Calculated properties

Formula  Space group  System  observed  Method  Volume per atom [Å3/atom]
Sr6SbAs2Br3  C2/m  -  -  r2SCAN  34.6
MgCu2SiS4  I-42m  +1.5% biaxial strain in the (001) plane  unstrained MgCu2SiS4 (Pmn21): volume = 18.83 Å³/atom (293 K, diffraction)  PET-OMat-S (machine-learned potential)  19.1
Al4P3As  R3m  -  -  PBEsol  21.1
Na2BaSrP2  P-4m2  -  -  HSE06  30.8
Ca2PdCu  Fm-3m  -  -  PET-OMat-S (machine-learned potential)  22.3
Ta2Si  P63/mmc  -  -  PET-OMat-S (machine-learned potential)  16.4
titanite-type CaGe2O5  C2/c  +2% equibiaxial strain in (001)  unstrained CaGe2O5 (P1): volume = 11.28 Å³/atom (diffraction)  PBEsol  11.7
SrZrPt2  P4/mmm  -  -  vdW-DF2  23.7